First-principles data

According to HSEsol, rock-salt YN has a lattice constant a of 4.850 Å. Measurements on YN (Fm-3m) find a = 4.877 Å (NaCl type, 296 K).

According to B3LYP, B2 ScAg has a lattice constant a of 3.463 Å. In the lab, it shows a = 3.412 Å (experimental lattice constant quoted from earlier work).

According to PBE+D3, ZrIrSn (space group #190) has a lattice constant a of 7.334 Å and a lattice constant c of 7.294 Å. When ZrIrSn (P-62c) is measured, a = 7.321, c = 7.322 Å (single crystal, single-crystal X-ray diffraction).

At the PBE0 level, zinc-blende GaAs (space group #216) shows a lattice constant a of 5.676 Å. Experimentally, it has a = 5.653 Å (cubic).

According to PBE0, Heusler Ni2HfGa has a lattice constant a of 6.039 Å. Measurements on it find a = 6.045 Å (diffraction).

At the DFT-LDA level, LuAu2 (space group I4/mmm) shows a lattice constant a of 3.578 Å and a lattice constant c of 8.753 Å. Experimentally, it has a = 3.623, c = 8.875 Å (MoSi2 type).

At the PBE0 level, cubic BAs shows a lattice constant a of 4.771 Å. In experiments on it, a = 4.774 Å (zinc blende, single crystal, 100 K, single-crystal XRD).

According to revPBE, V5Si3 (space group I4/mcm) has a lattice constant a of 9.438 Å and a lattice constant c of 4.753 Å. Experiment gives it a = 9.41, c = 4.747 Å (W5Si3 type).